Compound	Symmetry	Method	Result	measured
Nb<sub>2</sub>VCN<sub>2</sub>	#139	MACE-MPA-0 (machine-learned potential)	B<sub>0</sub> 293 GPa	-
YZn<sub>3</sub>	#221	HSE06	cell volume per atom 19.7 Å^3/atom	YZn3 (Pnma): volume = 18.62 Å³/atom (diffraction)
InGeSbI<sub>6</sub>	#149	SevenNet-0 (machine-learned potential)	C<sub>44</sub> 5.12 GPa; Poisson's ratio (Hill) 0.299; speed of sound (longitudinal, polycrystalline) 1.919 km/s; speed of sound (shear waves, polycrystal) 1.028 km/s; Debye temperature derived from elastic moduli 96.10 K	-
ordered AlAs<sub>0.25</sub>P<sub>0.75</sub>	#156	HSE06	computed E<sub>g</sub>^dir 2.815 eV	-